First-principles data

MgBeSn2As4 (I-4) by r²SCAN+rVV10 -> atomic volume 24.6 A^3/atom
wurtzite AlSb by HSE06+D3 -> atomic volume 28.2 A^3/atom; vs measured: AlSb (F-43m): volume 28.86 Å³/atom (diffraction)
CuCdVO4 (Cmcm) by DFT-PBEsol -> atomic volume 12.3 A^3/atom; vs measured: volume 12.72 Å³/atom (diffraction)
ZrPtAl (P-62m) by DFT-r2SCAN -> atomic volume 17.7 A^3/atom
Mg2ZnO3 (Cmc2_1) by r²SCAN+rVV10 -> atomic volume 11.7 A^3/atom
ThIrSn (P-62m) by DFT-r2SCAN -> atomic volume 22.7 A^3/atom
rhombohedral BaCeO3 by DFT-r2SCAN -> atomic volume 17.2 A^3/atom; vs measured: volume 17.32 Å³/atom (diffraction)
ZnSnAsP (I2_12_12_1) by r²SCAN+rVV10 -> atomic volume 23.6 A^3/atom
Ga3BN4 (Cm) by DFT-HSE06 -> atomic volume 9.9 A^3/atom
wolframite-type MgMoO4 by DFT-HSE06 -> atomic volume 10.8 A^3/atom; vs measured: MgMoO4 (C2/m): volume 13.23 Å³/atom (293 K, diffraction)
Sr3Mg8Cr(PO4)8 (P-1) by PBE0 -> atomic volume 13.5 A^3/atom
BiSc(BO3)2 (R-3) by DFT-r2SCAN -> atomic volume 11.4 A^3/atom